crystal; symmetry; functional; V/N [A^3/atom]; expt.
In5GaPSb5; Cm; WC; 32.4; -
SiO2; Pna21; non-SCC DFTB (tight binding); 13.9; SiO2 (P3121): volume 12.58 Å³/atom (diffraction)
ZnSiSe3; R3c, #161; MACE-MPA-0 (machine-learned potential); 21.3; -
Si3GeSn2; Imm2, #44; PBE; 25.8; -
Cd2Bi2O4BrCl; Pm; optB86b-vdW; 19.7; -
ordered InTe0.5Se0.5; P3m1, #156; r2SCAN+D3(BJ); 32.6; -
In6AlGaP2Sb6; Imm2; PBEsol; 30.8; -
Cd2Zn2Te3Se; R3m; PBEsol; 29.5; -
alpha-sodium molybdate; -; PBEsol; 13.4; volume 13.50 Å³/atom (298 K, diffraction)
SnCuAg2; Pmn21, #31; PBEsol; 16.8; -
sodium bismuth sulfide; R-3m, #166; PBEsol; 23.4; -
SrZn2As2; P-3m1; PBEsol; 21.9; -
NbHfCN; R3m, #160; PET-OMAD-S (machine-learned potential); 11.3; -
wurtzite GaAs; P63mc; PET-OMAD-S (machine-learned potential); 22.7; GaAs (F-43m): volume 22.59 Å³/atom (diffraction)
InAlSc2Y2N6; Cm, #8; r²SCAN; 12.3; -
β-iron monoboride; Pnma, #62; PBE; 7.9; volume 8.23 Å³/atom (300 K, diffraction)